La3Pd4Ga7 in C2/m by r²SCAN+rVV10 → volume 19.4 Å³ per atom
TiMnAs2 in P-3m1 by r2SCAN meta-GGA → volume 17.4 Å³ per atom
V15SbSi8O56 in R3 by r2SCAN meta-GGA → volume 13.5 Å³ per atom
pyrite-type CdSe2 in Pa-3 by r2SCAN meta-GGA → volume 24.8 Å³ per atom
Li2Mn5Si5O16 in P1 by r²SCAN+U → volume 13.1 Å³ per atom
Zr5RuSb2 in Pbcn by DFT (PBEsol) → volume 20.9 Å³ per atom
La3Pd3Zn3H2 in P-62m, non-spin-polarized by r2SCAN meta-GGA → volume 18.6 Å³ per atom
LaYSc2Te6 in P2_1/c by r²SCAN+rVV10 → volume 32.4 Å³ per atom
NiAsO3 in P1 by r²SCAN+U → volume 12.0 Å³ per atom
Zr3Te2S4 in P-3m1 by r²SCAN+rVV10 → volume 25.2 Å³ per atom
In2V2O7 in C2/m by r2SCAN meta-GGA → volume 13.3 Å³ per atom
Ti2NiB2 in Cmmm by r2SCAN meta-GGA → volume 10.5 Å³ per atom
YIr2O6 in P-31m by r2SCAN meta-GGA → volume 12.5 Å³ per atom
Ce2Ir12Si7 in P-6 by r2SCAN meta-GGA → volume 15.1 Å³ per atom
Ni3PdSi4 in P2_1/m by r2SCAN meta-GGA → volume 12.6 Å³ per atom
Mg2VRh5B2 in P4/mbm by r²SCAN+rVV10 → volume 12.6 Å³ per atom
rock-salt lead monotelluride by HSE06+D3 → volume 32.6 Å³ per atom [experiment: volume 33.61 Å³/atom (298 K, diffraction)]
YInSe3 in Cmc2_1 by r²SCAN+rVV10 → volume 29.2 Å³ per atom
NbSiSb in P4/nmm by r2SCAN meta-GGA → volume 18.3 Å³ per atom
Sr2CuO4 in I4/mmm by r²SCAN+rVV10 → volume 12.8 Å³ per atom
Cu2Al2Se3S in C2 by r²SCAN+rVV10 → volume 20.5 Å³ per atom
YHf2N3 in P-3m1 by r2SCAN meta-GGA → volume 12.4 Å³ per atom
PbZn26S27 in F-43m by r²SCANh → volume 20.1 Å³ per atom
LaSbOSe2 in P2_1/m by optB86b-vdW → volume 24.4 Å³ per atom